First-principles data

Compound & Space group & Case & Method & Result & observed \\
\hline
TiW & Cmmm & +1.6% biaxial strain in the (010) plane & EAM (force field) & strain energy E$_{s}$ 9.492 meV atom⁻¹; average in-plane stress (σ$_{xx}$ + σ$_{yy}$)/2 (tensile > 0) 5.506 GPa & - \\
MgSnO$_{2}$ & P4mm, tetragonal & - & PBE+D3(BJ) & formation energy from the elements -1.78 eV atom⁻¹ & - \\
Cu$_{6}$GaGe & Pmm2, orthorhombic & in the Cu$_{6}$GaSn lattice & PBEsol+D3(BJ) & D(E) averaged from about 0.2 eV below to about 0.2 eV above E$_{F}$ 0.294 states/eV per atom & - \\
niobium diselenide & R$\bar{3}$m, rhombohedral & - & rev-vdW-DF2 & average volume per atom 22.5 Å³ per atom & NbSe2 (P-6m2): volume 21.56 Å³/atom (diffraction) \\